DFT results

## TaTiC2 (P-4m2), on the lattice of TaSiC2
PBEsol results
resistivity from phonons at 300 K (in the basal plane): 16.68 μΩ cm
resistivity from phonons at 300 K (along c): 19.62 μΩ cm
electron-phonon coupling constant λ: 0.438
electrons' mean free path at 300 K: 7.406 nm

## Ti2CuGa (I4/mmm)
MACE-MPA-0 (machine-learned potential) results
lowest optical phonon at the zone centre (negative if imaginary): 129.3 cm⁻¹

## wurtzite boron monophosphide (P63mc, hexagonal), at 6 GPa
HSE06 results
computed band gap: 1.51 eV
experiment: BP (F-43m) at ambient pressure: band gap = 2.2 eV (powder, optical spectroscopy)

## Al3PSb2 (P3m1, trigonal)
PBEsol results
elastic constant C33: 121.1 GPa
elastic constant C44: 28.09 GPa
Poisson's ratio (Hill average): 0.276
Vickers hardness (empirical estimate): 4.844 GPa
longitudinal speed of sound in a polycrystal: 5.250 km/s
transverse speed of sound in a polycrystal: 2.922 km/s

## CuAu-ordered GaAlAs2 (P-4m2)
GW (G0W0 from PBE) results
computed smallest direct gap: 1.946 eV

## PbS (P63/mmc)
r2SCAN+SOC results
energy relative to the rocksalt structure: 64.46 meV/atom

## hexagonal La2O3 (P-3m1), at 4 GPa
vdW-DF-cx results
computed smallest direct gap: 3.917 eV
experiment: La2O3 (C-form, Ia-3): optical gap = 5.6 eV (film, onset of strong absorption, UV absorption edge)

## MgO (magnesium monoxide), +1.5% shear strain between [001] and [110]
SevenNet-l3i5 (machine-learned potential) results
energy relative to the unstrained cell: 0.782 meV/atom
shear stress: 1.737 GPa

## TaTiSi2 (P4/mmm, tetragonal)
r2SCAN results
resistivity times mean free path, ρλ (along c): 8.972 10⁻¹⁶ Ω m²

## brucite MgH2O2, -0.5% uniaxial strain along [11-20]
HSE06 results
computed smallest direct gap: 6.416 eV

## Rb2CsCl3 (P-3m1, trigonal)
PBEsol results
mean electron effective mass: 0.35 electron masses

## half-Heusler titanium nickel stannide, at 2.5 GPa
GW (G0W0 from PBE) results
computed smallest direct gap: 1.639 eV